As measured, unstrained YScO3 (perovskite, Pnma) has a density of 4.931 g/cm³ (from unit-cell volume).
Task: estimate the r2SCAN meta-GGA result for YScO3 (space group Pnma) (+1.5% uniaxial strain along [100]).
Answer: cell parameter a 5.810 Å, b 7.878 Å, unit cell dimension c 5.409 Å, volumetric mass density 4.879 g/cm³, average nearest-neighbor distance ⟨dNN⟩ 2.123 Å and d_min(Sc–first shell) 2.091 Å

Q: What does MACE-MPA-0 (machine-learned potential) give for Cu2CdSnSTe3 (space group Cm)?
A: The volume is 28.6 Å^3/atom.

Q: What does PET-OMat-S (machine-learned potential) give for CeIrAl4Sn2 (space group P4/mmm)?
A: The isotropic shear modulus μ (Hill approximation) is 28.18 GPa, the Hill Young's modulus EH is 75.16 GPa, the C11 is 128.9 GPa, the C12 is 42.93 GPa, the C13 is 64.44 GPa and the C33 is 83.71 GPa.

Task: estimate the r2SCAN meta-GGA result for Ru3RhPt2 (space group P3m1).
Answer: density of states within about 0.2 eV of the Fermi energy 1.039 states/eV per atom

Task: estimate the r2SCAN meta-GGA result for SrAuNi4 (space group P-6m2).
Answer: volume 15.7 Å^3/atom

Task: estimate the HSE06 hybrid DFT result for Pb3MgS4 (space group P4/mmm) (+3% biaxial strain in the (001) plane).
Answer: volume 26.0 Å^3/atom

Experimentally, C3H5N3O8 (Cmc21) has a = 14.046, b = 9.607, c = 5.903 Å (293 K, diffraction, on the paper's own axes).
Task: estimate the r²SCAN+D3(BJ) result for C3H5N3O8 (space group Cmc2_1) (under an applied pressure of 8 GPa).
Answer: cell parameter a 13.33 Å, b 8.678 Å, unit cell dimension c 5.221 Å, volumetric mass density 2.321 g/cm³, average nearest-neighbor distance ⟨dNN⟩ 1.170 Å and d_min(C–first shell) 1.077 Å

Q: What does DD-r²SCANH give for AgC5N6H3 (space group P2_1/c) (+2.4% [001] uniaxial strain)?
A: The calculated VBM–CBM gap is 4.10 eV.

Task: estimate the DFT-LDA result for Hf2IrRhPd2Ga2 (space group P-4m2) (fixed Hf2IrRhCo2Ga2 cell).
Answer: density of states within about 0.2 eV of the Fermi energy 0.556 states/eV per atom

Task: estimate the GFN1-xTB (tight binding) result for InB3NP3 (space group Pm) (under an applied pressure of 3 GPa).
Answer: volume 13.1 Å^3/atom

Q: What does r²SCAN-L give for LaAg5S4 (space group C2/m)?
A: The formation energy is -0.68 eV per atom.

Task: estimate the r²SCAN+D3(BJ) result for Hf3Se2Te4 (space group P-3m1).
Answer: volume 28.8 Å^3/atom